Calculated properties

## CaLa2NSb (space group P4/mmm, tetragonal), neutral vacancy on the N sublattice (V_{N}), 40-atom cell, μi = μi(pure element)
r2SCAN+SOC results
formation enthalpy: 3.9 eV

## MgPb6S7 (space group P-1, triclinic), neutral vacancy on the Pb sublattice (V_{Pb}) (site 2 of 3), 28-atom cell, μi = μi(pure element)
HSE06 results
remark: doubtful: it includes the strain energy of another functional's geometry
formation enthalpy: 2.8 eV

## LaRhScSi2 (space group I-4m2, tetragonal), Sn-for-Si substitution (Sn_{Si}), sublattice concentration 1/10
r²SCAN results
density of electronic states g(E) within roughly 0.4 eV on either side of the Fermi level: 0.406 states/eV per atom

## C2N3Zr5(110) (space group I4/mmm, tetragonal), film thickness 4.6 Å
HSE06 results
remark: doubtful: it includes the strain energy of another functional's geometry
surface formation energy: 1.7 J/m²

## AuInLu (space group P31m, trigonal), Ga-for-Au substitution (Ga_{Au}) (next to 3 In and 6 Lu), sublattice concentration 1/9
HISS results
density of electronic states g(E) within roughly 0.4 eV on either side of the Fermi level: 0.278 states/eV per atom

## NbSi8Ta2W (space group P2/m, monoclinic)
LDA results
density of electronic states g(E) within roughly 0.4 eV on either side of the Fermi level: 0.248 states/eV per atom

## delafossite CuO2Sc (space group R-3m, rhombohedral), Ta-for-Sc substitution (Ta_{Sc}), sublattice concentration 1/7
WC results
remark: doubtful: the moment doesn't fit the electron count, so bands are partly filled on this k-mesh
calculated largest Eg near the Fermi energy: 1.847 eV
calculated gap between the highest occupied and lowest unoccupied levels: 0.000 eV
experimental value: undoped CuO2Sc (3-layer polytype, R-3m): optical gap = 3.88 eV (powder, UV-vis absorption spectra)

## A15 Cr3Ge
HSE06 results
density of electronic states g(E) within roughly 0.4 eV on either side of the Fermi level: 0.514 states/eV per atom

## AsPPtRb4 (space group C2/m, monoclinic)
MACE-MPA-0 (machine-learned potential) results
bulk modulus B: 15 GPa

## Mo2Si16W9 (space group P1, triclinic), close dopant pair
TM results
calculated gap between the highest occupied and lowest unoccupied levels: 0.000 eV

## Ti5Pd (space group Cmmm), V substituting for Ti (site 2 of 3), 1 in 20
HSE06 results
density of electronic states g(E) within roughly 0.4 eV on either side of the Fermi level: 0.802 states/eV per atom

## Ag3AsSe4 (space group P-43m), Ge substituting for As, 1 in 4
MS-PBEl results
density of electronic states g(E) within roughly 0.4 eV on either side of the Fermi level: 0.436 states/eV per atom